Computed values

compound; space group; case; functional; remark; result; experiment
Sn3Ge8Pb; P3m1; -; MACE-MPA-0 (machine-learned potential); -; volume per atom 27.6 Å³ per atom; -
rock-salt SrTe; Fm-3m; -; evGW@r2SCAN; -; theoretical energy band gap 3.46 eV; smallest direct gap 3.6 eV (optical spectroscopy)
monoclinic Ca3Al2GaSi2NbO14; No. 5; -; GGA-PBEsol; -; "average high-frequency dielectric constant 3.489; mean long-wavelength refractive index 1.868"; -
Hf2PbGeO8; Cmmm; -; r²SCAN; -; "lowest Γ-point phonon frequency excluding acoustic modes (imaginary reported as negative) 85.57 cm⁻¹; Tr(κL)/3 at 300 K 14.27 W/m-K; average lattice thermal conductivity of the isotopically pure crystal at 300 K 14.34 W/m-K"; -
ferroelectric orthorhombic zirconia; -; +1% biaxial strain parallel to (010); HSE06+BSE; -; n at 589 nm including e–h interaction 2.343; unstrained ZrO2 (phase not stated): refractive index 2.13
AgInI4; I-4; -; MACE-MPA-0 (machine-learned potential); -; "elastic constant C44 5.23 GPa; polycrystalline Poisson's ratio ν (Hill average) 0.271; longitudinal sound speed in the polycrystalline material 1.382 km/s; transverse sound velocity vt of the polycrystalline aggregate 0.775 km/s; Debye characteristic temperature from elastic data 70.83 K"; -
zinc-blende SiGe; F-43m; -; TPSSh; -; volume per atom 21.0 Å³ per atom; -
orthorhombic CdCs2Te2; No. 72; -; PET-MAD-S 1.6 (machine-learned potential); -; lowest Γ-point phonon frequency excluding acoustic modes (imaginary reported as negative) 39.67 cm⁻¹; -
trigonal ordered Pb2CdSe2.5Te0.5; No. 164; -0.75% biaxial strain parallel to (0001); GGA-PBEsol; -; volume per atom 26.9 Å³ per atom; -
tetragonal Al2GaBN4; No. 121; 6 GPa; PET-MAD-S 1.6 (machine-learned potential); -; volume per atom 9.1 Å³ per atom; -
trigonal ScLu2Li3Te6; No. 162; -; r2SCAN+D3(BJ)-ATM; -; volume per atom 26.6 Å³ per atom; -
monoclinic ordered Ti2Mo0.5W0.5Al3; No. 12; -; SCAN+rVV10; -; DOS near EF (about ±0.4 eV) 0.586 states/eV per atom; -
Fe5Ga; Cmmm; +0.8% biaxial strain in the (001) plane; MS-PBEl; -; net magnetic moment μ 2.05 Bohr magnetons per atom; -
Ta2NbVN4; P4mm; -; MACE-MPA-0 (machine-learned potential); not the ground state; lowest Γ-point phonon frequency excluding acoustic modes (imaginary reported as negative) 73.84 cm⁻¹; -
InGa6Sb7; R3m; -; r²SCAN; -; volume per atom 29.7 Å³ per atom; -
trigonal Hf3SSe4Te; No. 156; ε_[11-20] = +0.5%, uniaxial; vdW-DF3-opt1; -; DOS near EF (about ±0.2 eV) 0.190 states/eV per atom; -
orthorhombic SnGa2AuSr; No. 44; -; GGA-PBEsol; -; electron-phonon resistivity at 300 K 22.0 μΩ cm; -
monoclinic Ca2Sr3BaO6; No. 12; -; r²SCAN; -; volume per atom 16.8 Å³ per atom; -
monoclinic BiSrBS4; No. 12; -2.4% biaxial strain parallel to (100); MS1; -; theoretical energy band gap 1.89 eV; -
tetragonal Na4H3F; No. 139; -; GGA-PBEsol; -; "elastic constant C13 14.61 GPa; elastic constant C33 55.26 GPa; elastic constant C44 23.15 GPa; polycrystalline Poisson's ratio ν (Hill average) 0.193; longitudinal sound speed in the polycrystalline material 5.733 km/s; transverse sound velocity vt of the polycrystalline aggregate 3.538 km/s"; -
tetragonal ZnPd3; No. 139; -; HSE; without LO-TO splitting; ω_max(Γ) 214 cm⁻¹; -
Rh2O3(II)-type alumina; -; -; rigid-ion Morse (force field); -; volume per atom 8.2 Å³ per atom; Al2O3 (R-3c): volume 8.50 Å³/atom (diffraction)
rhombohedral Zn4LiAu2; No. 166; -; r²SCAN; -; "calculated density 9.799 g/cc; ⟨dNN⟩ 2.582 angstrom; cell parameter a 4.350 angstrom; cell parameter along the c axis 20.55 angstrom; average Li-site bond length (14 nearest neighbors) 2.834 angstrom"; -
monoclinic ordered Cs0.4Li0.6At; No. 12; -; PET-MAD-S 1.6 (machine-learned potential); doubtful: it relaxed to a cell whose proportions differ from the given one's by over 8%; incompressibility 9 GPa; -
orthorhombic ordered Sr0.5Ca0.5PtGe3; No. 38; -; HSE; -; DOS near EF (about ±0.2 eV) 0.275 states/eV per atom; -
cubic ZnCuYMg; No. 216; -; GGA-PBEsol; -; ΔHf -0.26 eV per atom; -
Sc6AlN7; Immm; +1.6% biaxial strain in the (001) plane, other dimensions held; HSE; -; "⟨dNN⟩ 2.210 angstrom; distance from nitrogen to the closest atom in its first coordination shell 2.145 angstrom; largest N–ligand distance in the first coordination shell 2.276 angstrom"; -
orthorhombic ZnTi2Ge3; No. 38; -; r²SCAN; -; lowest Γ-point phonon frequency excluding acoustic modes (imaginary reported as negative) 89.17 cm⁻¹; -
tetragonal TiRu2CN2; No. 139; -; GGA-PBEsol; -; volume per atom 9.6 Å³ per atom; -
cubic AlCdIrTi; No. 216; -; TASK; -; mh* (harmonic average over directions) 0.665 m_e; -
tetragonal CaGeC; No. 129; -; GGA-PBEsol; -; volume per atom 17.2 Å³ per atom; -
monoclinic ordered AuGaS1.5Se0.5; No. 5; constrained to the Ag2Ga2S3Se lattice; HISS; without LO-TO splitting; ω_max(Γ) 365 cm⁻¹; -